Formula, Space group, System, measured, Functional, Remark, Result
Nb4 Sc1 Ta3, "P4/mmm, #123", -, -, HISS, -, volume 18.5 Å³ per atom
ZrSnO4, I41/a, -, -, DFT-LDA, doubtful: it includes the strain energy of another functional's geometry, energy of mixing from ZrO2 and SnO2 in the P42/nmc structure -16.24 meV/atom
La2 N1 Sc2 Sn2, "I4/mmm, #139", cell parameters taken from La2Sc2Ge2N, -, HSE06 hybrid DFT, -, density of states within about 0.2 eV of the Fermi level 0.528 states/eV per atom
C1 Hf3 N3 Ti1, "Amm2, #38", -, -, vdW-DF3-opt1, -, density of states within about 0.2 eV of the Fermi level 0.308 states/eV per atom
Au1 Ba2 Cu2, "R-3m, #166", -, -, HSE12, -, calculated band gap 0.00 eV
Mo2Ru3RhSi2, I4mm, -, -, r2SCAN meta-GGA, -, volume 13.4 Å³ per atom
tetradymite (Te2Bi2S), R-3m, -, -, r2SCAN+D3(BJ), -, lowest optical phonon at the zone centre (negative if imaginary) 36.00 cm⁻¹; mean lattice thermal conductivity at 300 K 2.040 W/(m K); lattice thermal conductivity across the c axis at 300 K 2.680 W/(m K); lattice thermal conductivity along the c axis at 300 K 0.761 W/(m K); mean lattice thermal conductivity at 300 K with a single isotope of each element 2.046 W/(m K)
L12 trinickel aluminide, -, -, "ordered moment = 0.075 μB (cubic Cu3Au type (L1_2), for Ni, magnetisation)", HISS, -, density of states within about 0.2 eV of the Fermi level 0.207 states/eV per atom; spin polarisation near the Fermi level 26.32 %; largest spin moment on one atom 0.536 μB
niobium, "Fddd, #70", -, "Nb (cubic, Im-3m): density = 8.57 g/cm³ (298 K)", DFT (PBEsol), -, lattice constant a 2.733 Å; lattice constant b 5.338 Å; lattice constant c 9.782 Å; density 8.649 g/cm³; mean distance to the nearest neighbour 2.733 Å; shortest distance from Nb to its first shell of neighbours 2.733 Å
CdO, F-43m, at 9 GPa, CdO (Fm-3m) at ambient pressure: volume = 12.95 Å³/atom (diffraction), SCAN, -, volume 15.1 Å³ per atom
Co1 Ti3, "P63/mmc, #194", cell parameters taken from Ti3Ga, -, DFT (PBEsol), without LO-TO splitting, top optical phonon 301 cm⁻¹
Al1 B2 Ba1 Ga1 O7, "R3, #146", +2.4% uniaxial deformation along [11-20], -, DFT (PBEsol), -, static permittivity 6.7